First-principles data

crystal  symmetry  expt.  theory  result
monoclinic VNaCl$_{3}$  C2/c  -  r²SCAN+U  V$_{zz}$(V) 1.45 ×10²¹ V/m²; asymmetry parameter η of the V EFG tensor 0.81; modulus of the vanadium nuclear quadrupole coupling e²Qq/h 1.82 MHz; highest NQR transition frequency for V 0.363 MHz
orthorhombic Pt$_{2}$NiSr$_{2}$  Immm  -  r2SCAN meta-GGA  V$_{zz}$(Sr) -6.37 ×10²¹ V/m²; asymmetry parameter η of the Sr EFG tensor 0.77; modulus of the strontium nuclear quadrupole coupling e²Qq/h 47.0 MHz; highest NQR transition frequency for Sr 7.44 MHz; V$_{zz}$(Ni) 2.38 ×10²¹ V/m²; asymmetry parameter η of the Ni EFG tensor 0.22
tetragonal Sn$_{3}$Zn$_{4}$Ca  P4/mmm  -  r2SCAN meta-GGA  V$_{zz}$(Ca) 0.19 ×10²¹ V/m²; asymmetry parameter η of the Ca EFG tensor 0.00; modulus of the calcium nuclear quadrupole coupling e²Qq/h 0.186 MHz; highest NQR transition frequency for Ca 0.040 MHz; V$_{zz}$(Zn) -1.82 ×10²¹ V/m²; asymmetry parameter η of the Zn EFG tensor 0.48
tetragonal IrAl$_{2}$O$_{6}$  P4$_{2}$/mnm  -  r2SCAN meta-GGA  V$_{zz}$(Al) 1.08 ×10²¹ V/m²; asymmetry parameter η of the Al EFG tensor 0.82; modulus of the aluminum nuclear quadrupole coupling e²Qq/h 3.82 MHz; highest NQR transition frequency for Al 1.04 MHz
BiVO4  C2/c  field gradient asymmetry = 0.38 (for V, by solid-state ⁵¹V NMR, on a polycrystal)  r2SCAN meta-GGA  V$_{zz}$(Bi) -25.8 ×10²¹ V/m²; asymmetry parameter η of the Bi EFG tensor 0.95; modulus of the bismuth nuclear quadrupole coupling e²Qq/h 263 MHz; highest NQR transition frequency for Bi 40.5 MHz; V$_{zz}$(V) -2.25 ×10²¹ V/m²; asymmetry parameter η of the V EFG tensor 0.66
hexagonal Sn$_{3}$Rh$_{6}$SrSb  P$\bar{6}$m2  -  r2SCAN meta-GGA  V$_{zz}$(Sb) 1.92 ×10²¹ V/m²; asymmetry parameter η of the Sb EFG tensor 0.00; modulus of the antimony nuclear quadrupole coupling e²Qq/h 25.2 MHz; highest NQR transition frequency for Sb 7.56 MHz
YFe2Ga3  Cmcm  -  r2SCAN meta-GGA  V$_{zz}$(Y) -6.57 ×10²¹ V/m²; asymmetry parameter η of the Y EFG tensor 0.21; V$_{zz}$(Fe) -5.12 ×10²¹ V/m²; asymmetry parameter η of the Fe EFG tensor 0.40
monoclinic Fe$_{2}$Zr$_{2}$Ge$_{2}$C  C2/m  -  r2SCAN meta-GGA  V$_{zz}$(Zr) 3.62 ×10²¹ V/m²; asymmetry parameter η of the Zr EFG tensor 0.68; modulus of the zirconium nuclear quadrupole coupling e²Qq/h 15.4 MHz; highest NQR transition frequency for Zr 4.31 MHz; V$_{zz}$(Fe) -5.14 ×10²¹ V/m²; asymmetry parameter η of the Fe EFG tensor 0.57
orthorhombic ScAgCaS$_{3}$  Cmcm  -  r2SCAN meta-GGA  V$_{zz}$(Ag) 4.85 ×10²¹ V/m²; asymmetry parameter η of the Ag EFG tensor 0.38; V$_{zz}$(Ca) 1.49 ×10²¹ V/m²; asymmetry parameter η of the Ca EFG tensor 0.56; modulus of the calcium nuclear quadrupole coupling e²Qq/h 1.47 MHz; highest NQR transition frequency for Ca 0.305 MHz
rhombohedral Fe$_{3}$O$_{8}$  R$\bar{3}$m  -  r²SCAN+U  V$_{zz}$(Fe) -9.57 ×10²¹ V/m²; asymmetry parameter η of the Fe EFG tensor 0.57
trigonal Ni$_{2}$LaSrAs$_{2}$  P$\bar{3}$m1  -  r2SCAN meta-GGA  V$_{zz}$(Sr) -3.47 ×10²¹ V/m²; asymmetry parameter η of the Sr EFG tensor 0.00; modulus of the strontium nuclear quadrupole coupling e²Qq/h 25.6 MHz; highest NQR transition frequency for Sr 4.27 MHz; V$_{zz}$(La) -4.70 ×10²¹ V/m²; asymmetry parameter η of the La EFG tensor 0.00
CdZnNi2F8  Cmmm  -  r²SCAN+U  V$_{zz}$(Cd) 4.93 ×10²¹ V/m²; asymmetry parameter η of the Cd EFG tensor 0.16; V$_{zz}$(Zn) 1.45 ×10²¹ V/m²; asymmetry parameter η of the Zn EFG tensor 0.18; modulus of the zinc nuclear quadrupole coupling e²Qq/h 4.28 MHz; highest NQR transition frequency for Zn 1.28 MHz
tetragonal PrRbTe$_{4}$  P4/nbm  -  r²SCAN+rVV10  V$_{zz}$(Rb) -1.48 ×10²¹ V/m²; asymmetry parameter η of the Rb EFG tensor 0.00; modulus of the rubidium nuclear quadrupole coupling e²Qq/h 4.76 MHz; highest NQR transition frequency for Rb 2.38 MHz; V$_{zz}$(Te) 72.8 ×10²¹ V/m²; asymmetry parameter η of the Te EFG tensor 0.14
trigonal Ni$_{2}$FrTe$_{3}$  P$\bar{3}$m1  -  r²SCAN+rVV10  V$_{zz}$(Fr) -6.00 ×10²¹ V/m²; asymmetry parameter η of the Fr EFG tensor 0.00; V$_{zz}$(Te) -11.7 ×10²¹ V/m²; asymmetry parameter η of the Te EFG tensor 0.58
orthorhombic TiGeTe$_{3}$  Pnma  -  r²SCAN+rVV10  V$_{zz}$(Ti) -2.14 ×10²¹ V/m²; asymmetry parameter η of the Ti EFG tensor 0.27; modulus of the titanium nuclear quadrupole coupling e²Qq/h 12.8 MHz; highest NQR transition frequency for Ti 2.72 MHz; V$_{zz}$(Ge) -2.30 ×10²¹ V/m²; asymmetry parameter η of the Ge EFG tensor 0.83
Y4MnSe7  Cm  -  r²SCAN+rVV10  V$_{zz}$(Mn) -1.87 ×10²¹ V/m²; asymmetry parameter η of the Mn EFG tensor 0.18; modulus of the manganese nuclear quadrupole coupling e²Qq/h 14.9 MHz; highest NQR transition frequency for Mn 4.44 MHz